Computed values

Crystal  Symmetry  System  Method  Result  measured
yttrium scandium zirconium nitride YScZr$_2$N$_4$  Imma  -  DFT (r2SCAN)  C$_{11}$ 435 GPa; C$_{12}$ 129 GPa; C$_{13}$ 107 GPa; C$_{22}$ 441 GPa; C$_{23}$ 105 GPa; C$_{33}$ 465 GPa  -
AgAl  P-6m2  -  DFT (r2SCAN)  mean Bader basin volume V$_{Bader}$ of Ag 19.5 Å^3; mean Bader basin volume V$_{Bader}$ of Al 13.3 Å^3  -
barium iron silicide BaFeSi$_3$  I4mm  -  DFT (r2SCAN)  magnetic polarization J 0.24 T; spin polarization at the Fermi level -36 %  -
vanadium nickel antimonide V$_6$NiSb  Pm-3  121Sb Mössbauer effect  DFT (r2SCAN)  Sb isomer shift relative to InSb 3.26 mm/s; Sb quadrupole interaction eQV_zz 0.00 mm/s  -
V$_3$Rh$_5$ intermetallic  Amm2  -  DFT (r2SCAN)  normalized volume derivative of the magnetic moment, (V/M)(dM/dV) 2.16; incompressibility K 253 GPa  -
lead telluride PbTe  P6$_3$/mmc  -  r²SCAN+rVV10  cell volume per atom 42 Å3/atom  PbTe (Fm-3m): volume = 33.61 Å³/atom (298 K, diffraction)
CrRu intermetallic  Cmmm  -  DFT (r2SCAN)  K$_0$ 203 GPa  -
BaMgAu$_4$Sn$_2$ intermetallic  R-3m  -  DFT (r2SCAN)  hyperbolic window width 0.00 eV; ⟨ε$_2$^inter⟩ (800–2500 nm) 53  -
ErAuAl intermetallic  Pnma  -  DFT (r2SCAN)  cell volume per atom 20 Å3/atom  -
MgCu$_5$Zn$_7$ intermetallic  Imm2  -  DFT (r2SCAN)  cell volume per atom 14 Å3/atom  -
YSc(AsO$_4$)$_2$  I-4m2  -  DFT (r2SCAN)  modulus of elasticity in shear 66.4 GPa; Young's modulus of elasticity 173 GPa; Poisson ratio 0.30; density 4.62 g/cm3; incompressibility K 144 GPa; universal anisotropy index (5G_V/G$_R$ + K$_V$/K$_R$ − 6) 1.5  -
stannite-type Cu$_2$ZnSiS$_4$  -  -  DFT (r2SCAN)  mean atoms-in-molecules (AIM) charge on Cu 0.53 e; mean atoms-in-molecules (AIM) charge on Zn 0.97 e; mean atoms-in-molecules (AIM) charge on Si 2.62 e; mean atoms-in-molecules (AIM) charge on S -1.17 e  -
BaMg$_2$Zn$_6$ intermetallic  Immm  -  DFT (r2SCAN)  Zn–Zn nearest-neighbor distance 2.47 Å; d$_{NN}$(Mg–Zn) 2.80 Å; d$_{NN}$(Ba–Zn) 3.38 Å  -
C$_{13}$H$_9$ClF$_5$N  Pc  -  r²SCAN+rVV10  formation enthalpy -0.4 eV atom⁻¹  -
cadmium manganese tin chloride CdMnSnCl$_6$  P-31c  -  r²SCAN+U+rVV10  energy separation to the next valence band of the same spin 0.49 eV  -
BaThV2O8  P-3m1  -  DFT (r2SCAN)  mean Bader basin volume V$_{Bader}$ of Ba 25.4 Å^3; mean Bader basin volume V$_{Bader}$ of Th 19.4 Å^3; mean Bader basin volume V$_{Bader}$ of V 7.7 Å^3; mean Bader basin volume V$_{Bader}$ of O 18.7 Å^3  -
Ra2PdO3  Immm  -  DFT (r2SCAN)  m$_e$*[010] 0.17 m_e; electron effective mass along c 1.1 m_e; electron effective mass along [100] 6.7 m_e  -
La$_3$Pd$_8$Zn intermetallic  R3m  -  DFT (r2SCAN)  Zn 3d orbital occupancy per atom 10; band center ε_3d − E$_F$ of occupied Zn states -7.42 eV  -
Mg$_3$AgAu intermetallic  C2/m  -  DFT (r2SCAN)  DOS at E$_F$ 0.29 per eV per atom  -
Fe(CO$_3$)(O$_2$)  P1  -  r²SCAN+U+rVV10  hole mass 9° off [101] 6.3 m_e; hole mass 15° off [1−1−1] 18 m_e; hole mass 13° off [11−1] 35 m_e  -
FrTl2F7  Cmmm  -  DFT (r2SCAN)  electron effective mass along [100] 0.35 m_e; electron effective mass along c 0.41 m_e; m$_e$*[010] 0.47 m_e  -
Zn2(PO4)(OH)  Pnnm  -  DFT (r2SCAN)  r2SCAN band gap without spin-orbit coupling 3.78 eV  -
zirconium zinc arsenide Zr$_6$Zn$_{23}$As  Fm-3m  -  DFT (r2SCAN)  formation enthalpy -0.4 eV atom⁻¹  -
La$_3$AgAl$_3$ intermetallic  C2/m  -  DFT (r2SCAN)  K$_0$ 38 GPa  -